First-principles data

orthorhombic NbCo6Ti5 in No. 65, at 2 GPa / PBEsol+DMFT / largest lasting moment of a d shell in the paramagnet: 0.559 μB / largest instantaneous moment of a d shell: 1.767 μB / mass enhancement of the quasiparticles: 1.741
orthorhombic Al4ZrHfO10 in No. 38 / SevenNet-l3i5 (machine-learned potential) / volume: 11.5 Å³ per atom
SiC in P3m1, +2% uniaxial strain along [1-100] / r2SCAN meta-GGA / volume: 10.5 Å³ per atom [experiment: unstrained SiC (24-layer polytype, R3m): volume = 10.37 Å³/atom (diffraction)]
tetragonal Fe5Ga7 in No. 107, on the lattice of Fe5Sn7 / r2SCAN meta-GGA / net magnetic moment: 1.09 μB per atom
orthorhombic CoPdPt in No. 44 / EAM (force field) / shear modulus (Hill average): 70.88 GPa / Young's modulus (Hill average): 194.5 GPa / Poisson's ratio (Hill average): 0.372 / longitudinal speed of sound in a polycrystal: 4.860 km/s / transverse speed of sound in a polycrystal: 2.193 km/s / elastic Debye temperature: 309.0 K
LuZnPO in R-3m / MACE-MPA-0 (machine-learned potential) (remark: without LO-TO splitting) / highest zone-center phonon frequency: 468 cm⁻¹
tetragonal ZrPt2In in No. 131 / HSE06 hybrid DFT (remark: doubtful: it includes the strain energy of another functional's geometry) / energy relative to the Fm-3m order: 121.1 meV/atom
orthorhombic AlWTiHf2N5 in No. 44, +1% uniaxial strain along [010] / HLE17 / density of states within about 0.2 eV of the Fermi level: 0.441 states/eV per atom